r2SCAN+rVV10 predicts that LiPaP₂ (I4₁/amd, tetragonal) (remark: without LO-TO splitting) has a highest optical phonon frequency at Γ of 308 cm-1.
PBEsol gives Ac₂HgCdGa₆ (P-4m2, tetragonal) a formation energy of -0.49 eV/atom.
r2SCAN gives NaAlSe₂ (I-42d, tetragonal) a static relative permittivity of 7.5.
rev-vdW-DF2 predicts that rubidium triiodide (C2/m, monoclinic) has a cell volume per atom of 45.6 A^3/atom.
r2SCAN predicts that calcite-type GaBO3 (R-3c) has an electronic contribution to the dielectric constant of 3.46, a lowest optical phonon frequency at Γ of 223 cm-1, a frequency of the highest optical mode at the Γ point (LO–TO splitting included) of 1421 cm-1 and a mean wavenumber of the polar vibrational modes of 296 cm-1.
PBEsol gives CuIn₂ (P4/mmm, tetragonal) a magnetic moment of 0.00 μ_B/atom.
r2SCAN with independent particles and r2SCAN's gap, where absorption reaches 1 per μm gives NaLi₂As (P6₃/mmc, hexagonal) an E(α = 1 μm⁻¹) of 1.50 eV.
PBEsol gives Li₃Au₂Ga₃ (P-4m2, tetragonal) a cell volume per atom of 14.8 A^3/atom.
phonons alone in PBEsol, at 300 K predicts that AcPd₃ (Pm-3m, cubic) has a 300 K mean free path of conduction electrons of 31.0 nm.
r2SCAN gives NbOCl₃·H₂O (P2₁/c, monoclinic) (window: 700 1400) a position of the strongest Raman peak between 700 and 1400 cm⁻¹ of 722 cm-1, a dS/dΩ of the strongest Raman line within 700–1400 cm⁻¹ of 1582.1 10⁻⁹ per cm and steradian, a Raman efficiency summed over all non-longitudinal modes between 700 and 1400 cm⁻¹ of 1584.1 10⁻⁹ per cm and steradian, an area of the dominant Raman band in the 700–1400 cm⁻¹ window normalised to the whole-spectrum area of 53 % and a maximum zone-center phonon frequency without the nonanalytic correction of 3632 cm-1.
r2SCAN predicts that Li₂PdSi (F-43m, cubic) has a ρ_calc of 4.78 g cm⁻³, a cohesive energy Ec of 3.52 eV/atom and a total density of states (TDOS) at EF of 0.32 per eV per atom.
HSE06 with spin-orbit coupling predicts that KCu3Te2 (C2/m) has a ΔEg (smallest vertical gap minus band gap, HSE06 with SOC) of 0.00 eV and a HSE06 band gap reduction due to spin-orbit coupling of 0.09 eV.
r2SCAN gives Sc₄Os₇Ge₆ (Im-3m, cubic) a maximum on-site magnetic moment of 0.17 μ_B, a μ0M of 0.05 T and an absolute DOS spin polarization at EF of 12 %.
r2SCAN gives Yb2InSn2 (Cmmm) a ρ_calc of 9.00 g cm⁻³, a signed distance to the hull of all other phases (positive above) of 16 meV per atom, a cohesive energy Ec of 3.21 eV/atom and a total density of states (TDOS) at EF of 0.56 per eV per atom.
r2SCAN predicts that TcRh₃ (R-3m, rhombohedral) has a ρph(300 K) along the most conductive axis of 9.31 μΩ·cm, an electrical resistivity anisotropy ratio (max/min) of 3.36, a r2SCAN electron-phonon resistivity at 77 K in the Ziman approximation of 1.49 μΩ·cm, a temperature coefficient of resistivity (TCR) due to electron-phonon scattering at 300 K, calculated with r2SCAN of 0.373 % per K, a Drude momentum relaxation time at T = 300 K calculated with r²SCAN of 8.3 fs and a r2SCAN plasma frequency of 6.96 eV.
r2SCAN gives KZn(CO₃)F (P-6c2, hexagonal) a ρ_calc of 3.36 g cm⁻³, a signed distance to the hull of all other phases (positive above) of -34 meV per atom and a cohesive energy Ec of 4.77 eV/atom.
r2SCAN gives Ru₄Al₂SiB₂ (P4/mmm, tetragonal) a formation energy of -0.55 eV/atom.
PBEsol gives PaIrGa₂ (Cmcm, orthorhombic) a ρ_calc of 13.19 g cm⁻³ and a total density of states (TDOS) at EF of 0.39 per eV per atom.
vdW-DF-cx gives silicon monoselenide (Pnma, orthorhombic) a cell volume per atom of 21.0 A^3/atom.
r2SCAN predicts that LiCuHfSe₃ (Cmc2₁, orthorhombic) has a formation energy of -1.17 eV/atom.
HSE06 predicts that alpha-arsenic(III) telluride has a computed VBM–CBM gap of 0.63 eV. In experiments on it, the band gap is 1.0 eV (298 K).
LDA predicts that LiHCl₂ (Fdd2, orthorhombic) has a TD-DFT optical penetration depth δp at λ = 30.4 nm of 441.5 nm, a TD-DFT optical penetration depth δp at λ = 58.4 nm of 14.0 nm, a R(30.4 nm) from TDDFT of 0.19 %, a R(58.4 nm) from TDDFT of 6.6 % and an α⁻¹(30.4 nm)/α⁻¹(58.4 nm) of 31.5.
r2SCAN+rVV10, averaged at 300 K predicts that RbLaCd₃Se₅ (P3m1, trigonal) has a direction-averaged hole mass of 1.32 mₑ.
HSE06 predicts that BaSrBiTaO₆ (R3, rhombohedral) has a formation energy of -2.56 eV/atom.
r2SCAN+U predicts that Fe2O3 (Pna21) has a maximum on-site magnetic moment of 3.90 μ_B, a μ0M of 0.00 T and a min(E_non-FM) − EFM of -234 meV per magnetic atom. When Fe2O3 (Pna21) is measured, the ordered moment is 3.9 μB (nanostructure, for Fe, neutron powder diffraction at 200 K) and the saturation moment per atom is 0.09378 μB (nanostructure, 5 K, SQUID magnetometry).
HSE06 gives Hg3PoF6 (R-3) a computed min. direct gap of 2.90 eV.
r2SCAN+U gives nickel trifluoride (R-3, rhombohedral) a formation energy of -1.85 eV/atom.
HSE06 gives Ta₃SbS₆ (Cm, monoclinic) a computed VBM–CBM gap of 0.40 eV.
r2SCAN with independent particles and HSE06's gap, at long wavelengths predicts that Na₄ZnPCl₃ (P6₃/mmc, hexagonal) (gap: HSE06, wavelength: 589, thickness: 500) has a static refractive index in the independent-particle approximation of 1.98 and a long-wavelength birefringence in the independent-particle approximation of 0.287.
Boltzmann equation in r2SCAN gives yttrium orthoaluminate (Pnma, orthorhombic) (temperature: 300, grain: 20) a direction-averaged lattice contribution to the thermal conductivity at 300 K from Boltzmann transport theory at the r2SCAN level of 11.37 W/m-K, a lowest principal lattice thermal conductivity at 300 K from the phonon Boltzmann equation with r2SCAN force constants of 9.97 W/m-K, a κL anisotropy (max/min) at 300 K from the r²SCAN phonon BTE of 1.24, a mean relative phonon linewidth at 300 K (BTE, r2SCAN) of 1.5 %, a fraction of the phonon thermal conductivity carried by interband tunneling at 300 K (r2SCAN BTE) of 5 % and a r2SCAN lattice thermal conductivity at 300 K for a grain size of 20 nm of 4.1 W/m-K. In experiments on it, the thermal conductivity is 11 W/(m K) (orthorhombic).
r2SCAN+rVV10 gives NaCdO(OH) (Cmcm) an electron DOS mass of 0.29 mₑ, an electron effective mass in the lightest direction of 0.24 mₑ, a largest principal value of the conduction-band effective mass tensor of 0.46 mₑ, an interband spacing to the next-higher band at the electron band edge of 2.59 eV, a density of states effective mass of holes mdh of 4.32 mₑ and a mh* along the lightest direction of 0.51 mₑ.
r2SCAN predicts that HfGe2 (Cmcm) has an electron-phonon resistivity at 300 K of 25.8 μΩ·cm. When it is measured, the resistivity is 170 μΩ cm (polycrystal, 293 K, four-probe).